First-principles data

When Gd₃CsNa₂S₆ (space group C2/m) is calculated with v2-sregTM, the magnetic moment is 1.75 μB/atom.

When ZrV₂N₃ (space group P4/mmm) is calculated with r2SCAN+rVV10, the magnetic moment is 0.57 μB/atom.

We ran SCAN on CsCl-type MnPd (+2.4% biaxial strain in the (001) plane, other dimensions held) (remark: not the ground state) and found that its magnetic moment is 2.29 μB/atom.

When NbNi₈ (space group I4/mmm) is calculated with PBEsol+SOC, the magnetic moment is 0.08 μB/atom.

When W₂MnRu (space group Fm-3m) is calculated with revTPSS, the magnetic moment is 0.43 μB/atom.

When Heusler TaCo₂Al is calculated with HSE06 hybrid DFT, the magnetic moment is 0.50 μB/atom. In the lab, it shows a saturation moment per atom of 0.375 μB.

We ran rMS-RPBEl on D03 Fe₃Ga (at 4 GPa) and found that its magnetic moment is 1.69 μB/atom.

We ran r2SCAN meta-GGA on TaNi₂Cu (space group I-4m2) (on the lattice of ZrNi2Cu) and found that its magnetic moment is 0.12 μB/atom.

We ran optB88-vdW on CoNi₂ (space group I4/mmm) and found that its magnetic moment is 0.97 μB/atom.

When DyYV2O8 (space group I-4m2) is calculated with SOGGA, the magnetic moment is 0.42 μB/atom.

We ran MS-B86bl on Mn₄CP (space group I422) (on the lattice of Mn4BC) and found that its magnetic moment is 0.44 μB/atom.

When Rb2CrF5 (space group P4/mmm) (+4.5% biaxial strain in the (001) plane, other dimensions held) is calculated with r2SCAN meta-GGA, the magnetic moment is 0.00 μB/atom.